Simulation summary

Crystal & Space group & Functional & Remark & Volume per atom [Å3/atom] & observed \\
\hline
chalcopyrite CuInSe2 & I-42d & r2SCAN+D4 & - & 24.3 & volume 24.29 Å³/atom (diffraction) \\
1T-PtS2 & - & revTPSS & it relaxed far from the starting structure & 25.2 & volume 18.26 Å³/atom (diffraction) \\
Bi2Mo3O12 & P21/c, no. 14 & vdW-DF3-opt2 & - & 14.0 & volume 13.99 Å³/atom (diffraction) \\
post-perovskite CaO3Pt & - & r2SCAN0 & - & 11.2 & volume 11.40 Å³/atom (diffraction) \\